Computed values

PBE+D3 run on tetragonal Cd12Ge17B8O58 (P-4, No. 81) finished: volume per atom = 11.3 Å³/atom; vs expt.: volume 11.02 Å³/atom (293 K, diffraction)
vdW-DF3-opt2 run on CdI2-type HfTe2 finished: calculated VBM–CBM gap = 0.00 eV
revPBE+D3 run on Tl (P63/mmc) finished: orientation-averaged shear modulus G = 8.27 GPa, E_iso = 22.9 GPa, isotropic Poisson ratio ν = 0.382, single-crystal elastic constant C11 = 40.3 GPa, single-crystal elastic constant C12 = 29.5 GPa, single-crystal elastic constant C13 = 24.2 GPa; vs expt.: shear modulus 2.75 GPa (hcp), Young's modulus 7.8 GPa, Poisson's ratio 0.45 (polycrystal, 295 K), C11 41.9 GPa (hexagonal, single crystal, 298 K), C12 35.4 GPa (single crystal, 300 K), C13 29 GPa (single crystal, 300 K)
LAK run on EuIn2As2 (P63/mmc) finished: formation energy = -0.76 eV atom⁻¹
revPBE+D3 run on karrooite (MgTi2O5) finished: volume per atom = 11.4 Å³/atom; vs expt.: volume 11.37 Å³/atom (diffraction)
r2SCAN meta-GGA run on D03 Fe3Al finished: unit-cell edge length a = 5.780 Å; vs expt.: a = 5.789 Å (DO3, 298 K)
r2SCAN+rVV10 run on monoclinic Ca4LaO(BO3)3 (Cm, No. 8) finished: volume per atom = 12.8 Å³/atom; vs expt.: volume 13.01 Å³/atom (diffraction)
optB86b-vdW run on BaCuSeF (P4/nmm) finished: volume per atom = 20.2 Å³/atom
r2SCAN+rVV10 run on delafossite CoPdO2 (R-3m) finished: unit-cell edge length a = 2.814 Å, unit-cell parameter c = 17.720 Å; vs expt.: a = 2.831, c = 17.746 Å (delafossite 3R, hexagonal setting, powder X-ray diffraction)
HSE06 hybrid DFT run on sphalerite ZnSe finished: orientation-averaged shear modulus G = 29.4 GPa, E_iso = 76.0 GPa, isotropic Poisson ratio ν = 0.295, single-crystal elastic constant C11 = 86.5 GPa, single-crystal elastic constant C12 = 49.6 GPa, single-crystal elastic constant C13 = 49.6 GPa; vs expt.: shear modulus 29.1 GPa, Young's modulus 70.3 GPa, Poisson's ratio 0.28 (zinc blende), C11 85.9 GPa (295 K, ultrasonic pulse echo), C12 50.6 GPa (295 K, ultrasonic pulse echo)
HSE06 hybrid DFT run on Ni3V2O8 (Cmce) finished: orientation-averaged shear modulus G = 71.1 GPa, E_iso = 183 GPa, isotropic Poisson ratio ν = 0.284, single-crystal elastic constant C11 = 223 GPa, single-crystal elastic constant C12 = 90.5 GPa, single-crystal elastic constant C13 = 90.8 GPa
vdW-DF3-opt2 run on cubic Na2S finished: calculated VBM–CBM gap = 2.43 eV
optB86b-vdW run on hcp Re finished: longitudinal sound speed c_l = 5.44 km/s, shear wave velocity = 2.93 km/s, Debye temperature θ_D = 396 K; vs expt.: longitudinal speed of sound 5.3 km/s (polycrystal), transverse speed of sound 2.89 km/s (polycrystal), Debye temperature 430 K (hcp)
B3LYP run on orthorhombic CaGeO3 perovskite finished: bulk modulus = 185 GPa; vs expt.: bulk modulus 198 GPa (perovskite)
PBE+D3 run on tetragonal Gd2CuO4 (I4/mmm, No. 139) finished: unit-cell edge length a = 3.882 Å, unit-cell parameter c = 11.831 Å; vs expt.: a = 3.89, c = 11.85 Å (tetragonal)
PBE0 run on tetragonal CdMoTeO6 (P-421m, No. 113), structure relaxed with r2SCAN+rVV10 finished: calculated minimum direct band gap = 5.14 eV; vs expt.: band gap 3.59 eV (tetragonal)
HSE06+D3 run on monoclinic Zn2MoO4(TeO3) (P21, No. 4) (remark: D3 may have made this false) finished: unit-cell edge length a = 5.137 Å, cell parameter along the b axis = 8.332 Å, unit-cell parameter c = 7.204 Å, ∠(a, c) = 99.59 degrees
r2SCAN+rVV10 run on orthorhombic CsSc(SeO3)2 (Pnma, No. 62) finished: unit-cell edge length a = 17.362 Å, cell parameter along the b axis = 5.621 Å, unit-cell parameter c = 6.861 Å; vs expt.: a = 17.48, b = 5.604, c = 6.992 Å (298 K, diffraction, on the paper's own axes)
HSE06 hybrid DFT run on rhombohedral B4C (R-3m) finished: single-crystal elastic constant C33 = 555 GPa, single-crystal elastic constant C44 = 157 GPa, single-crystal elastic constant C66 = 206 GPa
MS2 run on D022 VAl3 finished: spin magnetic moment of V = 0.00 μ_B
GGA-PBE run on orthorhombic Rb2CuCl4 (Cmce, No. 64) finished: bulk modulus = 13 GPa
rVV10 run on RbCuZrSe3 (Cmcm) finished: formation energy = -1.11 eV atom⁻¹
r2SCAN meta-GGA run on chalcopyrite MgSiP2 finished: unit-cell edge length a = 5.721 Å, unit-cell parameter c = 10.195 Å; vs expt.: a = 5.718 Å (chalcopyrite, 298 K)
revPBE run on orthorhombic Fe7C3 (Pnma, No. 62) finished: orientation-averaged shear modulus G = 90.3 GPa, E_iso = 239 GPa, isotropic Poisson ratio ν = 0.325, single-crystal elastic constant C11 = 343 GPa, single-crystal elastic constant C12 = 157 GPa, single-crystal elastic constant C13 = 156 GPa
vdW-DF-cx run on ZnAl2O4 spinel (Fd-3m) finished: orientation-averaged shear modulus G = 103 GPa, E_iso = 264 GPa, isotropic Poisson ratio ν = 0.280, single-crystal elastic constant C11 = 287 GPa, single-crystal elastic constant C12 = 156 GPa, single-crystal elastic constant C13 = 156 GPa; vs expt.: shear modulus 95.1 GPa (gahnite, Voigt-Reuss-Hill average, Brillouin scattering), Young's modulus 242 GPa (spinel, ceramic, fully dense), C11 295 GPa (spinel, single crystal, 298 K, Brillouin scattering), C12 163 GPa (spinel, single crystal, 298 K, Brillouin scattering)
optB88-vdW run on anti-NiAs-type CrH finished: bulk modulus = 248 GPa; vs expt.: bulk modulus 248 GPa (298 K, DAC XRD compression)
HSE06 hybrid DFT run on orthorhombic OsB2 (Pmmn, No. 59) finished: volume per atom = 9.0 Å³/atom; vs expt.: volume 9.14 Å³/atom (diffraction)
optB86b-vdW run on monoclinic TaNi3 finished: spin magnetic moment of Ni = 0.00 μ_B
HSEsol run on monoclinic CrF2 (P21/c, No. 14) finished: unit-cell edge length a = 3.540 Å, cell parameter along the b axis = 4.654 Å, unit-cell parameter c = 5.481 Å, ∠(a, c) = 121.73 degrees; vs expt.: a = 3.505 Å (diffraction cell quoted from ICSD 31827, on the paper's own axes)
GGA-PBE run on cubic Mo3Sb7 (Im-3m, No. 229) finished: unit-cell edge length a = 9.662 Å; vs expt.: a = 9.559 Å (cubic Ir3Ge7-type, single crystal, X-ray diffraction)
r2SCAN+rVV10 run on santarosaite (CuB2O4) finished: volume per atom = 8.8 Å³/atom; vs expt.: volume 8.82 Å³/atom (diffraction)
SCAN run on monoclinic K2SiO3 (P21/c, No. 14) finished: volume per atom = 16.5 Å³/atom; vs expt.: volume 16.80 Å³/atom (diffraction)